Simulation summary

Experiment gives MnRhGe (Ima2) a volume of 14.71 Å³/atom (diffraction).
Q: What does GGA-PBE give for orthorhombic MnRhGe (Ima2, orthorhombic)?
A: The cell volume per atom is 14.8 A^3/atom.

Q: What does r2SCAN meta-GGA give for cubic PbGd$_{2}$Se$_{4}$ (Fd$\bar{3}$m, cubic)?
A: The cell volume per atom is 32.4 A^3/atom.